PBEsol+U gives NaFeF3 [Cmcm] a largest on-site spin moment of 3.720 μ_B. Measurements on NaFeF3 (Pnma) find an ordered moment of 4.246 μB (for Fe, 2 K, neutron powder diffraction).